| compound | space group | system | method | remark | electron effective mass m* [m_0] | experimental value |
|---|---|---|---|---|---|---|
| MgHgS2 | I-42d | - | SOGGA | - | 0.17 | - |
| CsKBa2Sb2 | P-3m1 | 1 + 1 superlattice | HSEsol | - | 0.34 | - |
| MgGeSbAs | I212121 | 1 + 1 superlattice | hybrid DFT (HSE06) | - | 0.09 | - |
| Na2SrSeS | P-3m1 | 4 + 4 superlattice | hybrid DFT (HSE06) | - | 0.26 | - |
| SnGeSi6 | I-4 | 1 + 1 superlattice | DFT (PBEsol) | doubtful | 0.26 | - |
| ZnCdTaN3 | Cm | 2 + 2 superlattice | DFT (PBEsol) | - | 0.64 | - |
| InGaP2 | Cmmm | 1 + 1 superlattice | DFT (PBEsol) | doubtful | 0.10 | InGaP2 (alloy, F-43m): electron mass 0.092 m_e (film, optically detected cyclotron resonance) |
| Sr2H2O2ClBr | P3m1 | - | DFT (r2SCAN) | - | 0.39 | - |
| CdSiAsP | I212121 | 1 + 1 superlattice | DFT (r2SCAN) | - | 0.29 | - |
| USbAsO6 | C2/m | 2 + 2 superlattice | r²SCAN+D3(BJ) | doubtful | 6.74 | - |
| Ti2Ru3BiSb | R3m | 2 + 2 superlattice | MVS | - | 0.72 | - |
| CsKAu2Cl8 | C2 | 1 + 1 superlattice | DFT (PBEsol) | doubtful | 6.44 | - |
| Ca2Mg4Se3S3 | P2/m | 1 + 1 superlattice | DFT (PBEsol) | doubtful | 0.44 | - |
| Sr2OTe | P4/nmm | - | SCAN | - | 0.36 | - |
| Ca2Mg2TaNbN6 | P1 | 2 + 2 superlattice | MS-B86bl | - | 0.60 | - |
| RbScS2 | R3m | - | hybrid DFT (HSE06) | - | 0.72 | - |
| zircon lutetium orthovanadate | - | - | DFT (PBEsol) | - | 1.09 | - |
| In3Ga3P4As2 | C222 | 1 + 1 superlattice | DFT (r2SCAN) | - | 0.08 | - |
| Sr2CuBi | Fm-3m | - | DFT (r2SCAN) | doubtful: the gap is so narrow that the bands may be inverted | 0.15 | - |
| MgSiAsP | I212121 | 1 + 1 superlattice | r²SCAN+D4 | - | 0.34 | - |
| K4Sn2Ge2As2SbP | Cm | 1 + 1 superlattice | DFT (PBEsol) | doubtful: the gap is so narrow that the bands may be inverted | 0.16 | - |
| bismuth selenoiodide (BiSeI) | P63mc | - | GLLB-SC | - | 0.67 | - |
| CsLaS2 | R-3m | - | hybrid DFT (HSE06) | - | 0.52 | - |
| La2SeSF2 | P4mm | 1 + 1 superlattice | DFT (PBEsol) | - | 0.43 | - |